First-principles data

According to PBE, cubic MgO in Fm-3m has a computed minimum vertical band gap of 5.127 eV. In experiments on it, the band gap is 7.8 eV (direct).
At the r²SCAN+D3(BJ) level, an atomically thin sheet of trigonal ordered GaSe$_{0.5}$S$_{0.5}$ in P3m1 (2 layers) shows a cleavage energy E$_{cl}$ of 0.27 J/m².
At the PBE+D3(BJ) level, triclinic Bi$_{2}$Sb$_{4}$Te$_{9}$ in P-1 shows an a-axis lattice constant of 4.307 Å, a lattice constant b of 10.37 Å and a cell parameter along the c axis of 11.40 Å.
At the PBEsol level, hexagonal MnVC$_{2}$ in P-6m2 shows a mean atomic volume of 8.2 Å3/atom.
At the optB86b-vdW+U level, bismuth incorporated on the nickel sublattice in cubic Ni$_{4}$TiSiO$_{8}$ in F-43m (1 in 8) shows a net magnetic moment of the simulation cell (spin only) of 13 μB and a maximum local spin moment of 1.795 μB.
At the HSE06 level, a (11-20) film of MgSiAs2 (about 10 Å thick (on the ordered crystal's own axes), with Sb for the outermost As) shows a computed minimum vertical band gap of 0.833 eV.
At the PET-OMat-S (machine-learned potential) level, gallium incorporated on the silicon sublattice (site 3 of 5) in monoclinic ordered Ge$_{0.5}$Si$_{2.5}$N$_{4}$ in Pm (1 in 10) shows a substitutional energy of 2.88 eV.
According to PBE, the (010) facet of m-Li$_{2}$ZrO$_{3}$ (13.6 Å film) has an ionization energy of 5.38 eV.
According to PET-OMat-S (machine-learned potential), the (110) surface of Fe2CoNi in Pmmm (8.2 Å film) has a specific surface energy of 2.11 J/m².
At the EAM (force field) level, orthorhombic CuAl$_{5}$ in Cmmm shows a frequency of the lowest Γ-point optical mode (negative values denote imaginary frequencies) of 216.8 cm-1.
At the r2SCAN level, a neutral Fe vacancy in MnP-type FeP in Pnma (32-atom cell) shows an electronic DOS in a window of about ±0.4 eV centered on the Fermi energy of 0.201 states/eV per atom, a spin polarisation of the electronic states near the Fermi level of 19.52 %, a net magnetic moment of the simulation cell (spin only) of 1.578 μB and a maximum local spin moment of 1.127 μB.
At the MACE-MPA-0 (machine-learned potential) level, rhombohedral ordered Hf$_{0.2}$Zr$_{0.8}$N in R-3m shows a formation energy per atom of -1.76 eV per atom.
At the PBE level, the neutral oxygen vacancy (next to 1 Mg and 3 Ti) in hexagonal Mg$_{2}$Ti$_{3}$O$_{8}$ in P6$_{3}$mc (26-atom cell) shows a computed widest DOS gap near the Fermi level E$_{F}$ of 1.833 eV and a computed HOMO-LUMO gap of 0.795 eV.
According to LDA, the (11-20) facet of rhombohedral InBAs$_{2}$ in R3m (5.7 Å film) has an EA of 4.09 eV.
At the PBEsol level, the (110) surface of chalcopyrite AgInS2 in I-42d (6.2 Å film) shows an EA of 4.35 eV.
According to PBEsol, the (100) facet of monoclinic Ti$_{2}$W$_{3}$ in C2/m (6.4 Å film) has a work function Φ of 4.45 eV.
According to PBE0@PBE, the (11-20) surface of ZnSiN2 in P3m1 (6.1 Å film) has an EA of 3.38 eV.
At the PBE level, Hg substituting for Al in ScIn2AlN4 in P-42m (1 in 4) shows a substitutional energy of 5.92 eV.
At the r²SCAN0+D4 level, sulfur incorporated on the nitrogen sublattice (3-fold site) in trigonal MgSiN$_{2}$ in P3m1 (1 in 18) shows a computed widest DOS gap near the Fermi level E$_{F}$ of 2.763 eV and a computed HOMO-LUMO gap of 0.000 eV. In the lab, undoped MgSiN2 (wurtzite-type superstructure, orthorhombic, Pna21) shows a band gap of 5.6 eV (powder, X-ray absorption and emission spectroscopy).
At the r2SCAN level, calcium incorporated on the indium sublattice in a sheet of BiInSe$_{3}$ (under -0.8% of biaxial strain in its plane, 1 in 7) (remark: doubtful) shows a work function Φ of 6.60 eV.
At the PBEsol level, Pb2SSe in R-3m shows a formation energy per atom of -0.54 eV per atom.
At the MACE-MPA-0 (machine-learned potential) level, layered LiTiO2 in R-3m shows a mean atomic volume of 9.4 Å3/atom.
According to r²SCAN+rVV10, rhombohedral Sn$_{2}$ZrTiO$_{6}$ in R3m has an elastic-constant Debye temperature T$_{D}$ of 391.1 K.
At the PBE+D3(BJ) level, the neutral hydrogen interstitial in trigonal ordered MoS$_{0.25}$Se$_{1.75}$ in P3m1 (36-atom cell, from the pure elements) shows a formation energy E$_{f}$ of 1.04 eV.